{"formula": "K4NaLiB2P4", "sg": "Cm", "xc": "evGW0@r2SCAN", "optical absorption threshold at 10 per micron [eV]": 3.956, "reflectivity at 589 nm [%]": 13.58, "optical constant n at 589 nm": 2.167, "extinction coefficient at 589 nm": 0.000, "optical constant n at 193 nm": 1.819, "extinction coefficient at 193 nm": 0.996}
{"formula": "intermetallic MnCu₄Sn", "sg": "R3m, #160", "xc": "DFT (PBEsol)", "volume [Å³ per atom]": 13.5}
{"formula": "Hf4Ta4MnRu7", "sg": "P-43m", "xc": "DFT (PBEsol)", "formation energy [eV atom⁻¹]": -0.49}
{"formula": "magnesium tantalate", "sg": "Cmmm, #65", "expt.": "MgTa2O6 (P42/mnm): bulk modulus 205.8 GPa (powder, high-pressure synchrotron X-ray diffraction)", "xc": "PET-OMat-S (machine-learned potential)", "incompressibility [GPa]": 176}
{"formula": "cinnabar (mercuric sulfide)", "case": "under 2 GPa pressure", "expt.": "HgS (β, F-43m) at ambient pressure: electron mass 0.028 m_e", "xc": "DFT (LDA)", "electron effective mass m* [m0]": 0.32}
{"formula": "intermetallic Zr₃Bi₂Sn", "sg": "Cmcm, #63", "xc": "DFT (r2SCAN)", "density of electronic states g(E) within roughly 0.4 eV on either side of the Fermi level [states/eV per atom]": 0.740, "VRH shear modulus G [GPa]": 41.11, "Hill Young's modulus EH [GPa]": 106.8, "Voigt-Reuss-Hill Poisson ratio ν_VRH": 0.298, "polycrystalline longitudinal sound velocity [km s⁻¹]": 3.995, "polycrystalline transverse sound velocity [km s⁻¹]": 2.141}
{"formula": "Li₂SnGeS₄", "sg": "Cm, #8", "xc": "DFT (PBEsol)", "volume [Å³ per atom]": 20.6}
{"formula": "nickel boride (Ni₃B₂)", "sg": "P4/mbm, #127", "case": "under 6 GPa pressure", "xc": "DFT (LDA)", "density of electronic states g(E) within roughly 0.2 eV on either side of the Fermi level [states/eV per atom]": 0.632}
{"formula": "intermetallic Nb₂Fe₃Sn₂", "sg": "R3m, #160", "xc": "DFT (r2SCAN)", "calculated minimum direct band gap [eV]": 0.910}
{"formula": "intermetallic NiRu₇", "sg": "Fm-3m, #225", "xc": "GFN1-xTB (tight binding)", "remark": "without LO-TO splitting", "highest-frequency Γ mode without LO–TO splitting [cm-1]": 141}
{"formula": "intermetallic Nb₂Co₂GaBi", "sg": "I-42d, #122", "xc": "DFT (PBEsol)", "remark": "doubtful", "ε∞ (isotropic average)": 24.72, "static refractive index n(0) averaged over directions": 4.972}
{"formula": "gallium lutetium oxide (GaLuO₃)", "sg": "P2/m, #10", "xc": "SevenNet-0+D3(BJ) (machine-learned potential)", "formation energy [eV atom⁻¹]": -2.53}
{"formula": "C₆H₅ClN₂O₂", "sg": "Pc, #7", "case": "under 0.5 GPa pressure", "expt.": "C6H5ClN2O2 (Pc): a = 11.272, b = 3.802, c = 17.016 Å (single crystal, 293 K, single-crystal diffraction, on the paper's own axes)", "xc": "rVV10", "a-axis length [Å]": 10.99, "unit-cell parameter b [Å]": 3.611, "length of lattice vector c [Å]": 16.73, "crystal density [g cm⁻³]": 1.742, "average nearest-neighbor distance ⟨dNN⟩ [Å]": 1.203, "minimum first-shell distance around O [Å]": 1.256}
{"formula": "intermetallic FeCu₂Al₄", "sg": "R-3m, #166", "xc": "PBEsol+DMFT", "calculated band gap [eV]": 0.00}
{"formula": "Cs2Te3", "sg": "Cmc21", "case": "+2% uniaxial strain along [100], other dimensions held", "xc": "DFT (r2SCAN)", "electron effective mass m* [m0]": 0.42}
{"formula": "NbW₃Se₆Te₂", "sg": "P-6m2, #187", "case": "+1.6% [1-100] uniaxial strain", "xc": "DFT (LDA)", "density of electronic states g(E) within roughly 0.4 eV on either side of the Fermi level [states/eV per atom]": 0.255}
{"formula": "Ba2LuBiO6", "sg": "Fm-3m", "xc": "DFT (PBEsol)", "volume [Å³ per atom]": 15.4}
{"formula": "PbVS3", "sg": "Cmc21", "case": "spins ferromagnetic", "xc": "LC-ωPBE", "net magnetic moment μ [μB/atom]": 0.20}
{"formula": "P₄SO₆", "sg": "P2₁/c, #14", "case": "under 1 GPa pressure", "xc": "HSE06+D3(BJ)", "remark": "without LO-TO splitting", "highest-frequency Γ mode without LO–TO splitting [cm-1]": 1017}
{"formula": "Pt2Ge2TeSe", "sg": "P21", "xc": "hybrid DFT (HSE06)", "calculated minimum direct band gap [eV]": 1.095}
{"formula": "CaB₂Se₄", "sg": "I4/m, #87", "xc": "MS2", "orientationally averaged effective hole mass (harmonic average) [m0]": 0.783}
{"formula": "YSc2S3", "sg": "P-3m1", "xc": "SCAN+rVV10", "density of electronic states g(E) within roughly 0.2 eV on either side of the Fermi level [states/eV per atom]": 0.484}
{"formula": "hafnium zirconium titanium telluride (HfZr₂TiTe₈)", "sg": "P2/m, #10", "xc": "HSE06+D3(BJ)", "calculated band gap [eV]": 0.00}
{"formula": "lutetium iron silicide (LuFeSi)", "sg": "P-62m, #189", "xc": "DFT (r2SCAN)", "remark": "doubtful", "VRH shear modulus G [GPa]": 70.70, "Hill Young's modulus EH [GPa]": 172.9, "Voigt-Reuss-Hill Poisson ratio ν_VRH": 0.223, "polycrystalline longitudinal sound velocity [km s⁻¹]": 4.861, "polycrystalline transverse sound velocity [km s⁻¹]": 2.902, "θD from the mean sound velocity [K]": 371.4}